DFT results

r2SCAN+rVV10 run on MoSe4Ta2Te2 in P3m1, #156 finished: volume = 24.1 Å³ per atom
r2SCAN run on CN2Nb2W2 in Imm2, #44 finished: density = 12.16 g/cm³, mean distance to the nearest neighbour = 2.149 Å, lattice constant a = 4.305 Å, lattice constant b = 4.345 Å, lattice constant c = 8.668 Å, mean distance from the W site to its first shell of neighbours = 2.184 Å
PET-MAD-S 1.6 (machine-learned potential) run on TiNb3Ga4 in Pmm2, +3% biaxial strain in the (001) plane finished: volume = 17.2 Å³ per atom
PBEsol+SOC run on L10 PtCo in P4/mmm (remark: not the ground state) finished: density of states within about 0.4 eV of the Fermi level = 1.584 states/eV per atom, largest spin moment on one atom = 1.464 μB, largest orbital moment on one atom, in size = 0.053 μB; vs lab value: ordered moment 1.7 μB (for Co, on a powder)